Computed values

Task: estimate the DFT (PBEsol) result for KGe2Br5 (I4/mcm, No. 140).
Answer: elastic constant C13 6.80 GPa, elastic constant C33 22.50 GPa, elastic constant C44 7.59 GPa, Poisson's ratio (Hill average) 0.244, longitudinal speed of sound in a polycrystal 2.426 km/s and transverse speed of sound in a polycrystal 1.411 km/s

Task: estimate the PET-OMat-S (machine-learned potential) result for Heusler Co2MnSi.
Answer: volume 11 Å³ per atom
Experiment gives it a volume of 11.09 Å³/atom (diffraction).